| compound | symmetry | case | theory | volume [Å³ per atom] | experiment |
|---|---|---|---|---|---|
| Sc2Zr3Al3 | Amm2 | - | PBE | 21 | - |
| ZrHf$_2$TiS$_8$ | C222 | +2% uniaxial strain along [001] | LDA | 21 | - |
| Au$_2$In$_3$Sb | R3m | -1% biaxial strain in the (0001) plane | PBEsol | 24 | - |
| BaAl$_2$HfO$_6$ | P4/mmm | - | MACE-MPA-0 (machine-learned potential) | 11 | - |
| Mg2GeHfO6 | Cc | - | PBE | 13 | - |
| Hf$_2$TiN$_3$ | C2/m | -3% uniaxial strain along [001] | WC | 11 | - |
| ordered Sn$_{0.2}$Ge$_{0.8}$Se | Cm | - | PBEsol | 23 | - |
| LiZnP | F-43m | - | LDA | 15 | volume 16.08 Å³/atom (diffraction) |